PBEsol gives KNbO3 (P4mm) (-2% biaxial strain in the (110) plane) an average volume per atom of 12.5 Å³/atom. In the lab, unstrained KNbO3 (P4mm) shows a volume of 12.98 Å³/atom (diffraction).
r²SCAN predicts that monoclinic Ca₂PdRh₃Ge₂P₂ (C2, #5) has an a of 5.788 Å, a length of lattice vector b of 10.11 Å, a c of 5.797 Å, a volumetric mass density of 6.879 g/cm3, a mean nearest-neighbour distance of 2.535 Å and a lattice angle β of the conventional cell of 90.39 degrees.
PBEsol gives Ti2Co3Al (P4/mmm) (-2.25% biaxial strain in the (001) plane, other dimensions held) (remark: doubtful) an energy relative to the unstrained structure of 17.54 meV per atom.
HSE06 predicts that monoclinic FeCoB₂ (P2₁/m, #11) (P21/m chemical order, 40% hetero-pairs) has a calculated band gap Eg of 0.00 eV.
SevenNet-l3i5 (machine-learned potential) gives tetragonal GdCu₂P₂ (I4/mmm, #139) (remark: without LO-TO splitting) a highest-frequency Γ mode without LO–TO splitting of 338 1/cm.
HSE06 predicts that triclinic TeSe₃O (P1, #1) (+4.5% [010] uniaxial strain, lateral dimensions fixed) has a calculated min. direct gap of 1.941 eV.
PBEsol gives hexagonal MgBi₂N (P6₃/mmc, #194) a calculated band gap Eg of 0.00 eV.
r²SCAN gives monoclinic In₃GaP₃Bi (Cm, #8) an average distance from the Bi site to its 4 nearest neighbors of 2.811 Å.
r²SCAN+D3(BJ) gives triclinic C₄H₈N₁₀O₈ (P1̄, #2) (remark: without LO-TO splitting) a highest-frequency Γ mode without LO–TO splitting of 3470 1/cm.
MS-B86bl gives tetragonal MnCo₂Ga₃ (P4/mmm, #123) a total magnetic moment per atom of 0.44 Bohr magnetons per atom.
optB86b-vdW gives MgBe2S3 (Cc) an energy at which optical absorption first reaches 10 per micrometre of 4.787 eV, an optical reflectance for 589 nm light of 16.98 %, an optical constant n at 589 nm of 2.402, an optical extinction coefficient at a wavelength of 589 nm of 0.000, an optical constant n at 193 nm of 3.496 and an optical extinction coefficient at a wavelength of 193 nm of 2.091.
r²SCAN gives triclinic Cs₂SnPbSe₆ (P1, #1) (biaxially strained by +1% in the (001) plane) a hole effective mass mh* harmonically averaged over directions of 1.898 m_0.
r²SCAN predicts that tetragonal Sr₄Ir₄Ga₂SiGe (I4mm, #107) has an average volume per atom of 23.3 Å³/atom.
PBEsol gives tetragonal Ba₂CdSe₂F₂ (P4̄m2, #115) a polycrystalline transverse sound velocity of 2.086 km/s and a Debye temperature from elastic constants of 239.3 K.
SevenNet-l3i5 (machine-learned potential) gives HfZrSi2 (P4/mmm) (+2% uniaxial strain along [100]) a lowest optical phonon frequency at Γ (imaginary shown as negative) of 79.31 1/cm.
LDA predicts that monoclinic ordered RuAs₁.₅P₀.₅ (Pm, #6) (biaxially strained by -1.2% in the (001) plane) has a calculated min. direct gap of 0.855 eV.